## Cd2SbCl (space group R-3m, no. 166)
PET-OMat-S (machine-learned potential) results
elastic stiffness constant C11: 30.93 GPa
elastic stiffness constant C12: 44.19 GPa
elastic stiffness constant C13: 27.24 GPa
elastic stiffness constant C33: 43.04 GPa
elastic stiffness constant C44: -0.92 GPa

## Ni4GePt (space group P-6m2, no. 187)
SevenNet-l3i5 (machine-learned potential) results
elastic stiffness constant C11: 199.6 GPa
elastic stiffness constant C12: 203.5 GPa
elastic stiffness constant C13: 80.98 GPa
elastic stiffness constant C33: 302.3 GPa
elastic stiffness constant C44: -8.57 GPa

## SnGeN2 (space group R-3m)
PET-OMat-S (machine-learned potential) results
elastic stiffness constant C11: 246.9 GPa
elastic stiffness constant C12: 86.05 GPa
elastic stiffness constant C13: 85.56 GPa
elastic stiffness constant C33: 247.2 GPa
elastic stiffness constant C44: 0.43 GPa

## Hf-W-Al compound HfWAl (space group P-6m2, no. 187)
DFT-PBEsol results
remark: doubtful: the cell is unstable against strain in DFT
elastic stiffness constant C11: 287.9 GPa
elastic stiffness constant C12: 146.7 GPa
elastic stiffness constant C13: 41.77 GPa
elastic stiffness constant C33: 392.0 GPa
elastic stiffness constant C44: -17.46 GPa

## calcium tin oxide CaSnO2 (space group P4mm, no. 99)
SevenNet-l3i5+D3(BJ) (machine-learned potential) results
remark: doubtful: the cell is unstable against strain in DFT
elastic stiffness constant C11: 49.34 GPa
elastic stiffness constant C12: 63.70 GPa
elastic stiffness constant C13: 19.98 GPa
elastic stiffness constant C33: 33.67 GPa
elastic stiffness constant C44: 5.25 GPa

## Al3Fe3Te4O4 (space group R3m, no. 160)
PET-OMat-S (machine-learned potential) results
elastic stiffness constant C11: 79.19 GPa
elastic stiffness constant C12: 85.64 GPa
elastic stiffness constant C13: 17.79 GPa
elastic stiffness constant C33: 41.60 GPa
elastic stiffness constant C44: -2.49 GPa

## B2 NbRu (space group Pm-3m)
DFT-PBE results
remark: doubtful: the cell is unstable against strain in DFT
elastic stiffness constant C11: 141.5 GPa
elastic stiffness constant C12: 282.5 GPa
elastic stiffness constant C44: 71.81 GPa

## strontium hafnium sulfide SrHfS3 (space group P3m1, no. 156)
PET-MAD-S 1.6 (machine-learned potential) results
elastic stiffness constant C11: 71.74 GPa
elastic stiffness constant C12: 85.25 GPa
elastic stiffness constant C13: 56.65 GPa
elastic stiffness constant C33: 76.81 GPa
elastic stiffness constant C44: 41.18 GPa

## Ni-Cu compound NiCu2 (space group Fm-3m, no. 225)
SevenNet-l3i5 (machine-learned potential) results
elastic stiffness constant C11: 129.8 GPa
elastic stiffness constant C12: 134.8 GPa
elastic stiffness constant C44: 2.67 GPa

## gold vanadium oxide AuVO2 (space group R-3m, no. 166)
PET-OMat-S (machine-learned potential) results
elastic stiffness constant C11: -0.39 GPa
elastic stiffness constant C12: 288.4 GPa
elastic stiffness constant C13: 0.95 GPa
elastic stiffness constant C33: 23.69 GPa
elastic stiffness constant C44: 2.45 GPa

## zinc nickel telluride ZnNiTe2 (space group P-3m1, no. 164)
SevenNet-0 (machine-learned potential) results
elastic stiffness constant C11: 79.95 GPa
elastic stiffness constant C12: 82.95 GPa
elastic stiffness constant C13: 59.76 GPa
elastic stiffness constant C33: 82.62 GPa
elastic stiffness constant C44: 7.11 GPa

## Fe-Ru-Ga compound Fe2RuGa (space group Fm-3m, no. 225)
SevenNet-l3i5 (machine-learned potential) results
elastic stiffness constant C11: 134.5 GPa
elastic stiffness constant C12: 152.3 GPa
elastic stiffness constant C44: 34.20 GPa

## Li2BC2 (space group I4/mmm, no. 139)
PET-OMAD-S (machine-learned potential) results
elastic stiffness constant C11: 26.58 GPa
elastic stiffness constant C12: 111.5 GPa
elastic stiffness constant C13: 18.83 GPa
elastic stiffness constant C33: 262.6 GPa
elastic stiffness constant C44: 6.57 GPa

## gadolinium lanthanum oxide GdLaO3 (space group P3m1, no. 156)
MACE-MPA-0 (machine-learned potential) results
elastic stiffness constant C11: 194.2 GPa
elastic stiffness constant C12: 127.8 GPa
elastic stiffness constant C13: 78.95 GPa
elastic stiffness constant C33: 145.5 GPa
elastic stiffness constant C44: 52.37 GPa

## SbGa5As6 (space group P31m)
GFN1-xTB (tight binding) results
elastic stiffness constant C11: 64.13 GPa
elastic stiffness constant C12: 61.64 GPa
elastic stiffness constant C13: 48.19 GPa
elastic stiffness constant C33: 71.54 GPa
elastic stiffness constant C44: 18.83 GPa

## Pt (space group Fm-3m)
GFN1-xTB (tight binding) results
elastic stiffness constant C11: 198.0 GPa
elastic stiffness constant C12: 191.1 GPa
elastic stiffness constant C44: -23.10 GPa
measured: C11 = 346.7 GPa (cubic, single crystal), C12 = 251 GPa (fcc), C44 = 77 GPa (extrapolated to 0 K)

## indium silver lithium sulfide InAg3Li4S4 (space group P-43m, no. 215)
DFT (LDA) results
remark: doubtful: the cell is unstable against strain in DFT
elastic stiffness constant C11: 80.47 GPa
elastic stiffness constant C12: 47.28 GPa
elastic stiffness constant C44: -11.16 GPa

## titanium germanide TiGe (space group F-43m, no. 216)
DFT-PBEsol results
remark: doubtful: the cell is unstable against strain in DFT
elastic stiffness constant C11: 53.79 GPa
elastic stiffness constant C12: 71.96 GPa
elastic stiffness constant C44: -19.12 GPa

## cadmium chloride CdCl2 (space group P4_2/nmc, no. 137)
SevenNet-0+D3(BJ) (machine-learned potential) results
remark: doubtful: the cell is unstable against strain in DFT
elastic stiffness constant C11: 46.48 GPa
elastic stiffness constant C12: 50.02 GPa
elastic stiffness constant C13: 22.51 GPa
elastic stiffness constant C33: 21.32 GPa
elastic stiffness constant C44: 0.77 GPa

## fcc Ta
DFT-PBE results
remark: doubtful: the cell is unstable against strain in DFT
elastic stiffness constant C11: 107.9 GPa
elastic stiffness constant C12: 231.6 GPa
elastic stiffness constant C44: 63.26 GPa

## Au2PdAg (space group F-43m)
DFT-PBE results
remark: doubtful: the cell is unstable against strain in DFT
elastic stiffness constant C11: 114.8 GPa
elastic stiffness constant C12: 138.6 GPa
elastic stiffness constant C44: 73.86 GPa

## Rb4SnS4 (space group P-43m), on the lattice of Cs4SnS4
DFT-PBE results
elastic stiffness constant C11: 5.42 GPa
elastic stiffness constant C12: 3.31 GPa
elastic stiffness constant C44: -4.73 GPa

## FePtP (space group P-62m)
SevenNet-l3i5 (machine-learned potential) results
elastic stiffness constant C11: -88.80 GPa
elastic stiffness constant C12: 525.7 GPa
elastic stiffness constant C13: 172.4 GPa
elastic stiffness constant C33: 247.8 GPa
elastic stiffness constant C44: 28.63 GPa

## HgZnSb (space group P4/nmm)
PET-OMAD-S (machine-learned potential) results
remark: doubtful: it relaxed to a cell whose proportions differ from the given one's by over 8%
elastic stiffness constant C11: 38.34 GPa
elastic stiffness constant C12: 40.90 GPa
elastic stiffness constant C13: 27.76 GPa
elastic stiffness constant C33: 41.73 GPa
elastic stiffness constant C44: 1.59 GPa